Computed values

Crystal & Symmetry & System & Method & Volume per atom [A^3/atom] & lab value \\
\hline
orthorhombic GeIr & Pnma, no. 62 & under biaxial strain of +1% in the (001) plane & PET-OMat-S (machine-learned potential) & 16.2 & unstrained GeIr (Pnma): volume 15.37 Å³/atom (diffraction) \\